DFT results

Task: estimate the r²SCAN result for C49 titanium digermanide.
Answer: shear modulus 80 GPa and Young's modulus 195 GPa

Q: What does r²SCAN give for Zn3(AsO4)(BO3) (space group Pna2_1)?
A: The net moment is 0.00 μB per atom.

Task: estimate the r²SCAN result for strontium stannate (space group R-3).
Answer: density 5.74 g/cm³, energy above competing phases 64 meV/atom and cohesive energy 5.13 eV/atom
In experiments on SrSnO3 (perovskite, Pnma), the density is 6.434 g/cm³ (from unit-cell volume).

Task: estimate the r2SCAN+rVV10 result for LiBeN (space group P2_1/c).
Answer: volume 8.3 Å³ per atom
Experiment gives it a volume of 8.58 Å³/atom (diffraction).

Task: estimate the r²SCAN result for a (20-21)-oriented surface of NiAs-type manganese antimonide.
Answer: surface energy 0.81 J/m²

Task: estimate the RPBE result for the (0001) surface of VFe3Al2 (space group P-3m1).
Answer: adsorption energy of C by RPBE 1.55 eV, adsorption energy of O by RPBE -0.75 eV and adsorption energy of C less that of O by RPBE 2.303 eV

Q: What does r2SCAN+rVV10 give for n = 3 Ruddlesden–Popper Sr4Ti3O10?
A: The net moment is 0.00 μB per atom.

Q: What does HSE give for Ag2BeSiSe4 (space group I-4)?
A: The computed least direct gap is 2.48 eV and the computed band gap with spin-orbit coupling is 2.43 eV.

Q: What does r2SCAN+rVV10 give for a (001)-oriented surface of Sc4Te4Se (space group C2/m)?
A: The surface energy is 0.45 J/m².

Q: What does the study of a defect (r2SCAN, against HSE06's band edges) give for a Bi atom occupying a S lattice site in Cu2InAlSeS3 (space group P1)?
A: The defect's formation energy in mid-gap, under the growth that favours it is 2.04 eV and the defect's formation energy in mid-gap on its cheapest site, under the growth that favours it is 2.04 eV.

Task: estimate the r²SCAN result for cubic zirconium tungstate (space group P2_13).
Answer: shear modulus 32 GPa and Young's modulus 88 GPa

Q: What does r²SCAN give for Cu2GeO3 (space group Cc)?
A: The shear modulus is 24 GPa and the Young's modulus is 65 GPa.

Task: estimate the r2SCANh result for Pb16CrTi15O48 (space group I4/mmm).
Answer: density 8.35 g/cm³ and energy above competing phases 39 meV/atom

Q: What does r²SCAN give for PrCu2Si2 (space group I4/mmm)?
A: The energy of the cheapest swap of two unlike atoms is 1.48 eV.

Task: estimate the r²SCAN result for a (100)-oriented surface of yttrium selenate (space group Pbcn).
Answer: adsorption energy of whole H2 in r2SCAN -0.18 eV

Q: What does r²SCAN give for MnFe4Al (space group P-1)?
A: The net moment is 2.27 μB per atom.

Q: What does r2SCAN+rVV10 give for La4Sn2O (space group I4/mmm)?
A: The shear modulus is 31 GPa and the Young's modulus is 80 GPa.

Task: estimate the r²SCAN result for the (201) surface of Nd3Te2 (space group Pnma).
Answer: work function 3.04 eV

Q: What does r²SCAN give for Mn3WSe6 (space group R3)?
A: The density is 6.33 g/cm³, the energy above competing phases is 162 meV/atom, the cohesive energy is 3.88 eV/atom and the states at Fermi level is 0.06 per eV per atom.

Q: What does r²SCAN give for Sc5ZrCu4 (space group P4/mmm)?
A: The computed band gap is 0.00 eV.

Q: What does G₀W₀@r2SCAN (with r2SCAN's spin-orbit coupling added) give for KBaAsO4 (space group Pnma)?
A: The computed least direct gap by G0W0 with spin-orbit coupling is 7.23 eV and the computed excess of the least direct gap over the band gap by G0W0 with spin-orbit coupling is 0.00 eV.

Q: What does r2SCAN+rVV10 give for shandite Rh3Sn2S2 (space group R-3m)?
A: The volume is 17.5 Å³ per atom.

Task: estimate the r²SCAN result for MnCo2Al4 (space group R-3m).
Answer: shear modulus 92 GPa and Young's modulus 227 GPa

Q: What does r²SCAN give for interstitial Zn in AgTaO3 (space group R-3c)?
A: The volume that one added Zn atom takes up is 15.8 Å³ and the change of the cell's net moment with one Zn atom added is 0.00 μB.